Simulation summary

hybrid DFT (HSE06) run on LiAlSe2 (Pna21), neutral V_Se defect (site 2 of 2), 32-atom host supercell finished: calculated max. energy gap near E_F = 3.441 eV, calculated occupied-unoccupied gap = 3.441 eV [measured: undoped LiAlSe2 (Pna21): band gap 3.6 eV (powder, optical band gap)]
HISS run on Hf3Ti2S10, Se substituting for S (site 3 of 5) in a sheet, 1 in 20 finished: ionization potential (IP) = 7.09 eV